Simulation summary

1. In2O3 [C2/m], -1.5% isotropic strain within the (001) plane: MACE-MPA-0 (machine-learned potential) volume 13 Å³ per atom [experimental value: unstrained In2O3 (R-3c): volume 12.61 Å³/atom (diffraction)]
2. Hf3Br2Cl4 [P3m1], ε_biax = -2.25% in the (0001) plane, all other strains zero: rev-vdW-DF2 hole mass (harmonic mean over directions) 0.538 m_e, mean in-plane stress, positive in tension -4.310 GPa
3. Os2As2TeSe [P-1]: r²SCAN+rVV10 (remark: doubtful: it includes the strain energy of another functional's geometry) formation energy -0.3 eV per atom
4. C10H6O6 [C2/c]: HSE06+D3(BJ) mean electron effective mass 3.13 electron masses
5. CrAsSe [Pca21], spins up-up-down-down: HSE06 hybrid DFT (remark: doubtful: the k-mesh, or the interpolation on it, may be too coarse) energy relative to the parallel start 40.45 meV per Cr atom
6. Sn2InAu12 [I4/m]: PET-OMAD-S (machine-learned potential) formation energy -0.1 eV per atom
7. Cu2GeSe3 [Fdd2], at a pressure of 2 GPa: DFT (PBEsol) longest distance from Se to its first shell of neighbours 2.485 Å, change in volume -2.617 %
8. AlGaPAs [P3m1], ε_biax = +3% in the (0001) plane, all other strains zero: PBEsol+D3(BJ) mean electron effective mass 0.09 electron masses
9. Li2Ge2S3 [C2/m]: DFT (PBEsol) formation energy -0.7 eV per atom
10. C6H8O4 [P1], at a pressure of 4 GPa: r²SCAN+D3(BJ) lattice constant a 4.170 Å, lattice constant b 4.192 Å, lattice constant c 7.721 Å, density 1.810 g/cm³, mean distance to the nearest neighbour 1.092 Å
11. Au3Mg4 [I4/mmm], +3.6% biaxial strain in the (110) plane: DFT (PBEsol) volume 19 Å³ per atom
12. WTeO6 [P2/m]: r2SCAN meta-GGA formation energy -1.6 eV per atom